Simulation summary

formula; symmetry; case; measured; theory; remark; work function [eV]
Ru3Fe; -; (0001) surface slab, about 8 Å thick, with Rh for the outermost Fe; -; PBEsol; doubtful; 5.24
cubic palladium monosilicide(0 0 1) slab; P213, No. 198; 9.8 Å film; -; PBEsol; -; 4.67
RhMg; -; (110) surface slab, about 11 Å thick, with Ni for the outermost Rh; -; PBEsol; -; 3.83
orthorhombic GaNi2Sb(1 0 0) slab; Pmn21, No. 31; 7.3 Å film; -; PBE; -; 4.53
Cu4Al; R-3m; (10-11) surface, 6.8 Å film; -; LDA; -; 4.56
rutile molybdenum dioxide(0 0 1) slab; -; 4.0 Å film; MoO2 (monoclinic distorted rutile, P21/c): work function 5.15 eV (VLEED); WC; -; 3.24
cubic triiron aluminide(1 1 0) slab; Fm-3m, No. 225; 4.1 Å film; -; PBE; -; 4.67
tetragonal germania(0 0 1) slab; I41/amd, No. 141; 11.4 Å film; GeO2 (rutile, P42/mnm): work function 5.5 eV; PBE; -; 6.90
1T-CrTe2; P-3m1; sheet, 1 layer; -; LDA; -; 5.45
monoclinic AlGaNi4Re2(1 0 0) slab; C2/m, No. 12; 10.6 Å film; -; LDA; -; 4.72
manganese phosphide; -; (001) surface slab, about 9 Å thick; -; RPBE; -; 4.81
epsilon-cobalt monosilicide(0 0 1) slab; -; 11.1 Å film; CoSi (P213): work function 4.87 eV (polycrystal); PBEsol; -; 4.61
rhombohedral ordered PbS0.6Te0.4(11-20) slab; R-3m, No. 166; 6.5 Å film; -; LDA; -; 4.55
bismuth(III) sulfide; -; P incorporated on the S sublattice (3-fold site) in a sheet, 16.7% P; -; PBEsol; doubtful; 6.21
hexagonal tantalum mononitride(10-10) slab; P-62m, No. 189; 6.0 Å film; TaN (phase not stated): work function 4.3 eV (film, approximate, gate metal); PBE; -; 3.70
tin; -; (111) surface slab, about 8 Å thick, with Sb for the outermost Sn; -; PBEsol; -; 4.55
monoclinic Sn2Ga2Ni3(0 0 1) slab; C2/m, No. 12; 14.7 Å film; -; optB86b-vdW; -; 4.45
tantalum monocarbide; -; (110) surface slab, about 9 Å thick, with Zr for the outermost Ta; -; PBEsol; -; 2.99
monoclinic NbTaPdS6; Cm, No. 8; two-dimensional crystal, 1 layer; -; LDA; -; 5.86
GaAl2; C2/m; (100) surface, 14.0 Å film; -; PBEsol; -; 4.18
rhombohedral TaVC2(10-10) slab; R-3m, No. 166; 4.4 Å film; -; PBE; -; 4.46
TiSSe; P3m1; sheet, 3 layers; -; optB88-vdW; doubtful; 5.60
orthorhombic MoW2Si6(0 0 1) slab; C222, No. 21; 6.6 Å film; -; r²SCAN; -; 4.16
orthorhombic Fe2MoB4(0 0 1) slab; Immm, No. 71; 6.3 Å film; -; PBEsol; -; 4.65